Calculated properties

[r2SCAN+rVV10 with HSE06 band edges] CuTiPSe5 (space group P-1), substitutional Mn on the Cu site, site 2i at 0.45 0.73 0.86, in the growth that favours it most (remark: further charges may be stable): defect formation energy at the valence band maximum (q = 0) = 1.22 eV
[r2SCAN] V-W-Ir compound VWIr2 (space group Cmmm), Ir-193 Moessbauer spectrometry: ΔE_Q(Ir) = 0.82 mm/s, electric field gradient (EFG) V_zz at iridium nuclei = 5.02 ×10²¹ V/m², quadrupole asymmetry parameter for iridium = 0.62
[r2SCAN with HSE06 band edges] Ruddlesden-Popper Sr2SnO4 (space group I4/mmm), substitutional Al on the Sn site, in the growth that favours it most (remark: further charges may be stable): defect formation enthalpy with the Fermi energy at midgap = 0.06 eV
[r2SCAN+rVV10 with HSE06 band edges] P63/mmc Zr3Al3C5(0001) on Pnma SnS(100) (remark: this method failed a lab check: a barrier's change between two metals on one substrate): n-type Schottky barrier = 0.28 eV
[G₀W₀@r2SCAN] chalcopyrite CuGaTe2 (space group I-42d), on the r2SCAN+rVV10 structure: theoretical E_gap = 1.41 eV [measured: band gap 1.24 eV (300 K, p-type)]
[r2SCAN] W-Ir-Zn compound WIr2Zn (space group P4/mmm): electric field gradient (EFG) V_zz at iridium nuclei = 15.1 ×10²¹ V/m², quadrupole asymmetry parameter for iridium = 0.00, magnitude of C_Q(Ir) = 298 MHz, highest zero-field quadrupole resonance frequency of the Ir nuclei = 149 MHz
[r2SCAN with spin–orbit coupling] GeO2 (space group Ama2), free holes (remark: The holes are so heavy that they may hop rather than move in bands, which the calculation assumes): (PF/τ)_max (300 K) = 9.4 ×10¹⁰ W/(m K² s), (PF/τ)_max (600 K) = 10 ×10¹⁰ W/(m K² s), (PF/τ)_max (900 K) = 10 ×10¹⁰ W/(m K² s)
[r2SCAN] strontium magnesium iridium oxide Sr3MgIrO6 (space group R-3c): Ir spin moment magnitude (with SOC) = 0.12 μ_B, spin contribution to the total magnetic moment with SOC = 0.23 μB per formula unit
[r2SCAN+rVV10] I41md NbAs(001) on Pnma NaMgF3(101): closest atomic contact across the interface = 3.00 angstrom, interfacial dipole energy = 0.11 eV
[r2SCAN] Ni-Pd-Zn compound Ni2Pd3Zn (space group Cmmm): mean Bader atomic volume of nickel = 10.9 Å³, mean Bader atomic volume of palladium = 15.8 Å³, mean Bader atomic volume of zinc = 10.8 Å³
[r2SCAN with spin–orbit coupling] MnFeRuGe (space group F-43m): m_orb(Mn) for M ∥ [1 −1 1] = 0.024 μ_B, m_orb(Fe) for M ∥ [1 −1 1] = 0.033 μ_B, m_orb(Ge) for M ∥ [1 −1 1] = -0.003 μ_B, m_orb(Mn) for M ∥ [110] = 0.024 μ_B, m_orb(Fe) for M ∥ [110] = 0.043 μ_B, m_orb(Ge) for M ∥ [110] = 0.001 μ_B
[r2SCAN] Nd2Ir2O7 (space group Fd-3m): elastic tensor component C11 = 308 GPa, elastic tensor component C12 = 160 GPa, elastic tensor component C44 = 90.1 GPa
[r2SCAN+rVV10] AuSb2 (space group Pnnm), 197Au Mössbauer spectrum: ΔE_Q(Au) = -0.63 mm/s, electric field gradient (EFG) V_zz at gold nuclei = -5.88 ×10²¹ V/m², quadrupole asymmetry parameter for gold = 0.18
[r2SCAN] Ta-Ir-Au compound Ta5Ir4Au (space group P4/mmm), Au-197 Moessbauer spectrometry: ΔE_Q(Au) = -2.42 mm/s, electric field gradient (EFG) V_zz at gold nuclei = -22.8 ×10²¹ V/m², quadrupole asymmetry parameter for gold = 0.00
[r2SCAN with HSE06 band edges] calcium tantalum oxide Ca2Ta2O7 (space group C2/m), O interstitial: photoluminescence linewidth at 300 K for recombination of a valence-band hole with the defect in charge state -1 = 0.84 eV
[r2SCAN+rVV10 shifted to the HSE06 gap] FrAuBr2Cl (space group I4/mmm): α_direct at λ = 589 nm = 40 per μm
[r2SCAN+rVV10] lanthanum nickel telluride La6NiTe2 (space group P-62m): electric field gradient (EFG) V_zz at nickel nuclei = 6.39 ×10²¹ V/m², quadrupole asymmetry parameter for nickel = 0.08, magnitude of C_Q(Ni) = 25.0 MHz, highest zero-field quadrupole resonance frequency of the Ni nuclei = 12.5 MHz, electric field gradient (EFG) V_zz at tellurium nuclei = -7.55 ×10²¹ V/m², quadrupole asymmetry parameter for tellurium = 0.01
[r2SCAN+rVV10 with HSE06 band edges] Sr6SeS5 (space group C2/m), Se interstitial: number of unpaired spins in charge state +2 = 0.00, number of unpaired spins in charge state +1 = 1, number of unpaired spins in charge state 0 = 0.00, number of unpaired spins in charge state -2 = 0.00
[r2SCAN with spin–orbit coupling] W-Co-Ni compound WCoNi (space group Imm2): orbital contribution to the W magnetic moment with spins oriented along [−0.71 1 0] = -0.010 μ_B, orbital contribution to the Co magnetic moment with spins oriented along [−0.71 1 0] = 0.070 μ_B, orbital contribution to the Ni magnetic moment with spins oriented along [−0.71 1 0] = 0.034 μ_B
[r2SCAN+rVV10] CdI2-type SiS2: one-dimensional rms displacement of Si atoms at 0 K = 0.048 angstrom, one-dimensional rms displacement of S atoms at 0 K = 0.047 angstrom
[G₀W₀@r2SCAN] cobalt phosphide CoP2 (space group P21/c), on the r2SCAN structure: theoretical E_gap = 0.80 eV [measured: band gap 0.34 eV (powder, temperature dependence of resistivity)]
[r2SCAN with spin–orbit coupling] BiInTe (space group Pnma), holes (remark: The undoped crystal's own electrons and holes change the coefficient by 10 μV/K or more up to 10¹⁹ per cm³ at 600 K and up to 10²⁰ at 900 K, and the second set's often at heavier doping and lower temperature too. Those values, of which some even have their sign reversed, hang on the gap, and on giving electrons and holes the same relaxation time. r2SCAN usually makes a gap too narrow. HSE06 gives these bands a gap of 0.37 eV): Seebeck coefficient (1e+19 cm⁻³ doping, 900 K) = -6 μV/K
[GW (G₀W₀@r2SCAN)] Ag3VO4 (space group C2/c): theoretical E_gap = 2.19 eV
[HSE06] francium copper manganese fluoride FrCuMnF6 (space group P-1): theoretical E_gap = 3.50 eV